{"formula": "intermetallic YCd2In", "sg": "P4/mmm", "xc": "r²SCAN, harmonic", "lowest Γ-point optical phonon frequency (r2SCAN, negative if imaginary) [1/cm]": 80, "max. phonon frequency at q = 0 (r2SCAN, without NAC) [1/cm]": 164, "lowest r2SCAN phonon frequency at zone-boundary points q = G/2 (negative if imaginary) [1/cm]": 29, "largest imaginary phonon frequency (r2SCAN, given as negative, 0 if none) [1/cm]": 0, "maximum phonon frequency (r2SCAN) [1/cm]": 165, "first moment of the normalized r2SCAN phonon density of states [1/cm]": 96}
{"formula": "Sr2AlSbO6", "sg": "R-3", "case": "element: Sb", "xc": "r²SCAN, harmonic", "lowest Γ-point optical phonon frequency (r2SCAN, negative if imaginary) [1/cm]": 23, "max. phonon frequency at q = 0 (r2SCAN, without NAC) [1/cm]": 817, "lowest r2SCAN phonon frequency at zone-boundary points q = G/2 (negative if imaginary) [1/cm]": 79, "largest imaginary phonon frequency (r2SCAN, given as negative, 0 if none) [1/cm]": 0, "maximum phonon frequency (r2SCAN) [1/cm]": 817, "first moment of the normalized r2SCAN phonon density of states [1/cm]": 348}
{"formula": "ruthenium ditelluride", "sg": "Pa-3", "case": "element: Te", "experiment": "highest zone-centre phonon 247 cm⁻¹ (single crystal, 80 K, far-infrared reflectance peak)", "xc": "r²SCAN+rVV10, harmonic", "lowest Γ-point optical phonon frequency (r2SCAN, negative if imaginary) [1/cm]": 106, "max. phonon frequency at q = 0 (r2SCAN, without NAC) [1/cm]": 234, "lowest r2SCAN phonon frequency at zone-boundary points q = G/2 (negative if imaginary) [1/cm]": 69, "largest imaginary phonon frequency (r2SCAN, given as negative, 0 if none) [1/cm]": 0, "maximum phonon frequency (r2SCAN) [1/cm]": 244, "first moment of the normalized r2SCAN phonon density of states [1/cm]": 168}
{"formula": "sodium gold telluride (NaAuTe)", "sg": "Pnma", "case": "element: Na", "xc": "r²SCAN+rVV10, harmonic", "lowest Γ-point optical phonon frequency (r2SCAN, negative if imaginary) [1/cm]": 24, "max. phonon frequency at q = 0 (r2SCAN, without NAC) [1/cm]": 193, "lowest r2SCAN phonon frequency at zone-boundary points q = G/2 (negative if imaginary) [1/cm]": 21, "largest imaginary phonon frequency (r2SCAN, given as negative, 0 if none) [1/cm]": 0, "maximum phonon frequency (r2SCAN) [1/cm]": 196, "first moment of the normalized r2SCAN phonon density of states [1/cm]": 95}
{"formula": "Sc2HfZrN4", "sg": "P4/mmm", "xc": "r²SCAN, harmonic", "lowest Γ-point optical phonon frequency (r2SCAN, negative if imaginary) [1/cm]": 173, "max. phonon frequency at q = 0 (r2SCAN, without NAC) [1/cm]": 520, "lowest r2SCAN phonon frequency at zone-boundary points q = G/2 (negative if imaginary) [1/cm]": 123, "largest imaginary phonon frequency (r2SCAN, given as negative, 0 if none) [1/cm]": 0, "maximum phonon frequency (r2SCAN) [1/cm]": 599, "first moment of the normalized r2SCAN phonon density of states [1/cm]": 361}
{"formula": "strontium fluoride", "sg": "P-62m", "experiment": "SrF2 (fluorite, Fm-3m): highest zone-centre phonon 383 cm⁻¹ (300 K)", "xc": "r²SCAN, harmonic", "lowest Γ-point optical phonon frequency (r2SCAN, negative if imaginary) [1/cm]": 64, "max. phonon frequency at q = 0 (r2SCAN, without NAC) [1/cm]": 392, "lowest r2SCAN phonon frequency at zone-boundary points q = G/2 (negative if imaginary) [1/cm]": 61, "largest imaginary phonon frequency (r2SCAN, given as negative, 0 if none) [1/cm]": 0, "maximum phonon frequency (r2SCAN) [1/cm]": 415, "first moment of the normalized r2SCAN phonon density of states [1/cm]": 213}
{"formula": "potassium zinc hydride (KZnH3)", "sg": "Pm-3m", "case": "at: R", "xc": "r²SCAN, harmonic", "lowest Γ-point optical phonon frequency (r2SCAN, negative if imaginary) [1/cm]": 112, "max. phonon frequency at q = 0 (r2SCAN, without NAC) [1/cm]": 1099, "lowest r2SCAN phonon frequency at zone-boundary points q = G/2 (negative if imaginary) [1/cm]": -850, "largest imaginary phonon frequency (r2SCAN, given as negative, 0 if none) [1/cm]": -850, "maximum phonon frequency (r2SCAN) [1/cm]": 1239, "wavenumber of the lowest phonon branch at the R point of the Brillouin zone (r2SCAN meta-GGA, < 0 if imaginary) [1/cm]": -543}
{"formula": "B2 LaZn", "case": "at: M", "xc": "r²SCAN, harmonic", "lowest Γ-point optical phonon frequency (r2SCAN, negative if imaginary) [1/cm]": 117, "max. phonon frequency at q = 0 (r2SCAN, without NAC) [1/cm]": 117, "lowest r2SCAN phonon frequency at zone-boundary points q = G/2 (negative if imaginary) [1/cm]": -14, "largest imaginary phonon frequency (r2SCAN, given as negative, 0 if none) [1/cm]": -14, "maximum phonon frequency (r2SCAN) [1/cm]": 124, "frequency of the lowest phonon branch at M calculated with the r²SCAN functional (negative values denote imaginary frequencies) [1/cm]": -14}